Calculated properties

KNi2Se2 (space group #139) by GGA-PBEsol -> V/N 19.2 Å³/atom; vs expt.: volume = 20.49 Å³/atom (diffraction)
MgAl2O4 spinel, -2% (110) biaxial strain by GGA-PBEsol -> V/N 9.3 Å³/atom; vs expt.: unstrained MgAl2O4 (Fd-3m): volume = 9.45 Å³/atom (diffraction)
AgGeSiP3 (space group #1) by r²SCAN -> V/N 20.1 Å³/atom
CaRu2C2 (space group #70) by GGA-PBEsol -> V/N 13.2 Å³/atom
MgV2O6 (space group #12), +1.6% (001) biaxial strain by PET-MAD-S 1.6+D3(BJ) (machine-learned potential) -> V/N 12.9 Å³/atom; vs expt.: unstrained MgV2O6 (C2/m): volume = 11.28 Å³/atom (diffraction)
WPt2 (space group #63) by EAM (force field) -> V/N 16.2 Å³/atom
CuAlSn (space group #216) by HSE -> V/N 18.8 Å³/atom
HfSnPtSe6 (space group #146), P = 3 GPa by r2SCAN+D3(BJ) -> V/N 22.9 Å³/atom
Rb3AsSe4 (space group #217) by HSE -> V/N 36.4 Å³/atom
Lu2Co2Al (space group #71) by GGA-PBEsol -> V/N 16.8 Å³/atom
CaMg2As2O8 (space group #147) by HSE -> V/N 14.7 Å³/atom
Th3P4-type Zr3N4 by HISS -> V/N 10.9 Å³/atom; vs expt.: volume = 10.94 Å³/atom (diffraction)